Computed values

formula; symmetry; system; method; remark; result; measured
CsCl-type RuTi; -; -; revTPSS; -; density of states within about 0.4 eV of the Fermi level 0.282 states/eV per atom; -
SnTi2O6; C222, No. 21; -; DFT-PBE; doubtful: it includes the strain energy of another functional's geometry; formation energy -2.4 eV/atom; -
NiAs-type chromium monoantimonide; -; -; revPBE; -; calculated band gap 0.0 eV; band gap = 0 eV (metallic, no gap)
In2Al2PAs3; Pm, No. 6; -; HSEsol; -; calculated band gap 1.7 eV; -
SnSi3; R3m, No. 160; Si-site Bi (next to 4 Si), 16.7% Bi doping; DFT-PBE; -; calculated gap between filled and empty levels 0.000 eV; -
(010)-oriented AlIn2PAs2 surface; Cm, No. 8; 8.3 Å slab; LAK; -; electron affinity 3.8 eV; -
hcp magnesium metal; P63/mmc, No. 194; substitutional Ag, 6.25% Ag doping; DFT-PBEsol; -; density of states within about 0.4 eV of the Fermi level 0.389 states/eV per atom; -
(100)-oriented Cs3BrI2 surface; Cmmm, No. 65; 9.4 Å slab; DFT-PBEsol; -; electron affinity 1.5 eV; -